Simulation summary

r2SCAN+U run on CsSr2PuO5 (Immm) finished: formation enthalpy = -2.91 eV atom⁻¹
r2SCAN run on potassium hafnium oxide K4HfO4 (P-1) finished: conduction-band effective mass = 0.54 m_0
r2SCAN+U run on Fe2Cr3O12 (P-1) finished: n-type DOS effective mass = 13 m_0, NC (300 K) = 1.2e+21 cm^-3, energy offset of the next same-spin conduction band = 0.01 eV, hole mass = 14 m_0, hole DOS mass mdh = 10 m_0, valence-band effective DOS at 300 K = 8.3e+20 cm^-3
r2SCAN run on palladium tin silicide Pd12Sn3Si (P4/mmm) finished: ε2 at 0.5 eV excluding the intraband (Drude) term = 42, ε2 at 0.75 eV excluding the intraband (Drude) term = 45, ε2 at 1 eV excluding the intraband (Drude) term = 43, ε2 at 1.25 eV excluding the intraband (Drude) term = 61, ε2 at 1.5 eV excluding the intraband (Drude) term = 54, ε2 at 2 eV excluding the intraband (Drude) term = 36
HSE06 run on Ti-Ir-Zn-Al compound TiIrZnAl (F-43m) finished: calculated Eg (direct) = 1.40 eV, calculated band gap with SOC = 0.71 eV, calculated direct band gap with SOC = 1.33 eV
r2SCAN run on Ca-La-Ag compound CaLa2Ag3 (P4/mmm) finished: ε2 at 0.5 eV excluding the intraband (Drude) term = 54, ε2 at 0.75 eV excluding the intraband (Drude) term = 41, ε2 at 1 eV excluding the intraband (Drude) term = 28, ε2 at 1.25 eV excluding the intraband (Drude) term = 19, ε2 at 1.5 eV excluding the intraband (Drude) term = 12, ε2 at 2 eV excluding the intraband (Drude) term = 9.8
r2SCAN + spin-orbit coupling run on rubidium cerium actinium oxide Rb2CeAc2O6 (C2/m) finished: SOC-induced valence-band spin splitting = 0.00 meV, linear-in-k valence-band spin-splitting parameter = 0.00 eV Å, spin splitting of the conduction band = 0.00 meV, spin-splitting strength α in the conduction band = 0.00 eV Å
r2SCAN run on Sr-Ir-Ga compound SrIrGa (C2/m) finished: ħω_p = 3.71 eV, RMS Fermi velocity = 4.13 ×10⁵ m/s, ρ·λ = 16.6 ×10⁻¹⁶ Ω m², minimum plasma frequency = 2.27 eV, maximum plasma frequency = 4.28 eV, electrical resistivity times electron mean free path (ρ·λ) for transport along the best axis = 12.8 ×10⁻¹⁶ Ω m²
r2SCAN run on TiCu6Al6 (Immm) finished: N_3d(EF) of Ti in states/(eV·Ti atom) = 0.98, N_3d(EF) of Cu in states/(eV·Cu atom) = 0.064, N_3p(EF) of Al in states/(eV·Al atom) = 0.20
r2SCAN+U run on rubidium potassium vanadium fluoride Rb2KVF6 (P-1) finished: μ0M = 0.13 T
r2SCAN+rVV10 run on Cs4InBr6 (P4/mnc) finished: average Bader volume of Cs = 38.2 Å^3, average Bader volume of In = 21.6 Å^3, average Bader volume of Br = 42.9 Å^3
r2SCAN run on Mg2Bi (I4/mmm) finished: L* value = 79, CIELAB a* = 2, b* coordinate in CIELAB colour space = -1, chroma C* = 3
r2SCAN+U run on KZnPuBr6 (P-31c) finished: magnitude of ms(Pu) with SOC = 4.65 μB, net spin moment μS from a spin-orbit calculation = 4.86 μB per formula unit
r2SCAN run on Mg-Au-Al compound MgAuAl3 (I4mm) finished: formation enthalpy = -0.25 eV atom⁻¹
r2SCAN run on barium lanthanum nickel germanide BaLaNi2Ge4 (Amm2) finished: optical absorption per unit volume of a small spherical particle in water between 400 and 700 nm = 16 μm²/μm³, optical absorption per unit volume of a small spherical particle in water between 700 and 1350 nm = 8.6 μm²/μm³
r2SCAN run on potassium iridium fluoride K2IrF6 (P-3m1) finished: atomic volume = 14.7 Å³/atom [lab value: volume 15.00 Å³/atom (diffraction)]
r2SCAN run on La-Cu-Zn-Ga compound La2Cu3Zn4Ga (P-4m2) finished: ε2 at 0.5 eV excluding the intraband (Drude) term = 125, ε2 at 0.75 eV excluding the intraband (Drude) term = 57, ε2 at 1 eV excluding the intraband (Drude) term = 44, ε2 at 1.25 eV excluding the intraband (Drude) term = 32, ε2 at 1.5 eV excluding the intraband (Drude) term = 24, ε2 at 2 eV excluding the intraband (Drude) term = 15
r2SCAN run on Sr-Zn-Sn compound SrZn4Sn3 (P4/mmm) finished: maximum ρλ over the transport axes = 29.8 ×10⁻¹⁶ Ω m²
r2SCAN+rVV10 run on Cs3AuO (P63/mmc) finished: conduction-band effective mass = 0.52 m_0
r2SCAN run on titanium selenide Ti2Se3 (R-3) finished: N_3d(EF) of Ti in states/(eV·Ti atom) = 1.11, N_4p(EF) of Se in states/(eV·Se atom) = 0.076
r2SCAN + spin-orbit coupling run on SiO2 (P213) finished: SOC-corrected r2SCAN band gap = 6.41 eV [lab value: SiO2 (phase not stated): band gap 9.0 eV (indirect)]
HSE06 run on cesium praseodymium samarium selenide Cs2PrSmSe4 (P2/m) (remark: 4f levels left out) finished: calculated Eg (direct) = 2.55 eV
r2SCAN run on Y-Pd-Au compound YPd4Au3 (Pmma) finished: ħω_p = 4.36 eV, RMS Fermi velocity = 6.51 ×10⁵ m/s, ρ·λ = 17.8 ×10⁻¹⁶ Ω m², minimum plasma frequency = 3.11 eV, maximum plasma frequency = 5.08 eV, electrical resistivity times electron mean free path (ρ·λ) for transport along the best axis = 13.4 ×10⁻¹⁶ Ω m²
r2SCAN+rVV10 run on C20H10Cl2N2O2 (P-1) finished: K/μ = 1.98, compressional wave velocity = 4.27 km s⁻¹, shear sound velocity = 2.35 km s⁻¹, Debye-averaged speed of sound = 2.62 km s⁻¹, Debye temperature = 363 K, minimum phonon thermal conductivity = 1.1 W m⁻¹ K⁻¹
r2SCAN run on Hf-Zr-Pt-Cu compound HfZrPtCu (Amm2) finished: ε2 at 3 eV excluding the intraband (Drude) term = 11, ε2 at 5 eV excluding the intraband (Drude) term = 9.3
r2SCAN run on lithium phosphide Li3P7 (P212121) finished: P 3p electron count per atom (filled states) = 3.6, band center ε_3p − E_VBM of occupied P states = -3.33 eV
r2SCAN run on bismuth copper manganese sulfide Bi2CuMnS5 (Cmc21) finished: first-neighbor distance r(Cu–S) = 2.25 Å, first-neighbor distance r(Mn–S) = 2.41 Å, first-neighbor distance r(Bi–S) = 2.58 Å
r2SCAN run on Ag2MnSe3 (C2/c) finished: maximum ρλ over the transport axes = 118 ×10⁻¹⁶ Ω m², spin polarization P of the electric current = 26 %
r2SCAN+U shifted to the HSE06 gap run on NiO8Rb6Si2 (P-1) finished: threshold energy for direct absorption of 1 per micrometer = 5.34 eV, calculated E_onset − Eg = 0.97 eV, threshold energy for direct absorption of 10 per micrometer = 5.84 eV, α_dir(589 nm) = 0.00 per μm, theoretical maximum power conversion efficiency of a 0.5 μm thick solar cell from direct absorption = 0.0 %
r2SCAN+rVV10 run on cerium telluride CeTe2 (P4/nmm) finished: Ce 5d electron count per atom (filled states) = 1.9, Ce 4f electron count per atom (filled states) = 1.3, Ce 4f-band center vs. EF (occupied states) = -0.65 eV, Te 5s electron count per atom (filled states) = 1.7, Te 5s-band center vs. EF (occupied states) = -11.39 eV, Te 5p electron count per atom (filled states) = 4.3
r2SCAN+rVV10 run on GeLa8P3Te4 (R-3m) finished: maximum ρλ over the transport axes = 36.2 ×10⁻¹⁶ Ω m²
r2SCAN+rVV10 run on cesium calcium telluride Cs2CaTe2 (Ibam) finished: average Bader volume of Cs = 44.5 Å^3, average Bader volume of Ca = 16.0 Å^3, average Bader volume of Te = 66.4 Å^3